DFT results

| formula | symmetry | system | experiment | method | result |
|---|---|---|---|---|---|
| palladium ditelluride | P3̄m1 | - | volume 23.90 Å³/atom (113 K, diffraction) | rev-vdW-DF2 | volume 24.7 Å³ per atom |
| BeNb₂ | I4/mcm | - | - | DFT (r2SCAN) | shear modulus 91 GPa; Young's modulus 232 GPa |
| TiSc₂O₅ | Cmc2₁ | - | - | DFT (r2SCAN) | energy of a vacancy of O in a face 5.96 eV |
| rock-salt yttrium phosphide | - | - | volume 22.69 Å³/atom (diffraction) | r2SCAN+rVV10 | volume 22.7 Å³ per atom |
| IrMg₆ | Cmcm | - | - | DFT (r2SCAN) | surface energy of the lowest termination of the easiest face 0.85 J/m²; work function of the lowest termination of the easiest face 3.59 eV |
| yttrium oxytungstate | P2/c | Ca_Y | - | the study of a defect (r2SCAN, against HSE06's band edges, with one trapped carrier's self-interaction removed) | defect's formation energy in mid-gap, under the growth that favours it 0.56 eV |
| CdCu₂SiTe₂Se₂ | Fmm2 | - | - | r2SCAN+rVV10 | bulk modulus 62 GPa |
| AlFe₃Zr₂ | P6₃/mmc | - | - | DFT (r2SCAN) | volume 15.3 Å³ per atom |
| PrNi5Sn | P63/mmc | - | - | DFT (r2SCAN) | density 8.98 g/cm³; energy above competing phases 16 meV/atom; states at Fermi level 0.67 per eV per atom |
| GaCdCuS₃ | P4̄ | - | - | r2SCAN+rVV10 | volume 20.4 Å³ per atom |
| delafossite CuFeO2 | R-3m | - | volume 11.41 Å³/atom (diffraction) | r2SCAN+U | volume 11.5 Å³ per atom |
| zirconium tritelluride | P2₁/m | - | - | r2SCAN+D4 | bulk modulus 30 GPa |